Computed values

According to r²SCAN, triclinic MgBeAl4Si2N8 [P1, no. 1] has a V/N of 9.9 Å3/atom.

At the r2SCAN+U+rVV10 level, triclinic CoSbO2(PO4) [P-1, no. 2] shows a V/N of 11.5 Å3/atom.

At the r²SCAN level, hexagonal VCu2Au [P63/mmc, no. 194] shows a V/N of 14.7 Å3/atom.

At the r²SCAN level, trigonal Hf2TaC2N [P-3m1, no. 164] shows a V/N of 11.7 Å3/atom.

According to r2SCAN+rVV10, trigonal TaVSbTe6 [P3, no. 143] has a V/N of 29.0 Å3/atom.

At the r2SCAN+rVV10 level, monoclinic Ta7BiP [Cm, no. 8] shows a V/N of 18.8 Å3/atom.

According to r²SCAN, orthorhombic HfRu5Cu2 [Pma2, no. 28] has a V/N of 14.0 Å3/atom.

According to r²SCAN, triclinic Mn2Ir [P-1, no. 2] has a V/N of 13.9 Å3/atom.

At the r²SCAN level, tetragonal Sr3Y2Sb4 [I-4, no. 82] shows a V/N of 33.9 Å3/atom.

At the HSE06+D3 level, monoclinic Cu2Se3 [P21/m, no. 11] shows a V/N of 21.5 Å3/atom.

At the r2SCAN+rVV10 level, Ni2Sb2Se5 [C2/m] shows a V/N of 21.6 Å3/atom.

At the r2SCAN+rVV10 level, FeSc2Te4 [P2/m] shows a V/N of 27.6 Å3/atom.

In experiments on MgFe2O4 (Fd-3m), the volume is 10.43 Å³/atom (diffraction). At the r2SCAN+U level, magnesioferrite (MgFe2O4) shows a V/N of 10.8 Å3/atom.

At the r2SCAN+rVV10 level, monoclinic Y2MnBBi [Cm, no. 8] shows a V/N of 21.8 Å3/atom.

Measurements on Bi (R-3m) find a volume of 35.38 Å³/atom (diffraction). At the r2SCAN+rVV10 level, rhombohedral Bi [R-3, no. 148] shows a V/N of 37.0 Å3/atom.

At the r2SCAN+rVV10 level, trigonal ScMnInBi3 [P-3m1, no. 164] shows a V/N of 28.4 Å3/atom.

At the r2SCAN+rVV10 level, monoclinic InAlNbSe5 [C2, no. 5] shows a V/N of 26.1 Å3/atom.

According to r²SCAN, orthorhombic Mn2Pd [Cmmm, no. 65] has a V/N of 14.8 Å3/atom.

At the r²SCAN level, trigonal Th2PON [P3m1, no. 156] shows a V/N of 19.4 Å3/atom.

According to r²SCAN, trigonal MgFe3Al2 [P-3m1, no. 164] (spin-restricted) has a V/N of 12.3 Å3/atom.

At the r2SCAN+rVV10 level, monoclinic YBiSnO6 [P21/c, no. 14] shows a V/N of 12.8 Å3/atom.

At the r2SCAN+U+rVV10 level, HoCoFeCl7 [C2] shows a V/N of 22.7 Å3/atom.

At the r2SCAN+U level, triclinic CaMnO(SeO3) [P-1, no. 2] shows a V/N of 14.1 Å3/atom.

According to r2SCAN+rVV10, rhombohedral ordered Hf0.5Zr0.5SnO3 [R3, no. 146] has a V/N of 17.1 Å3/atom.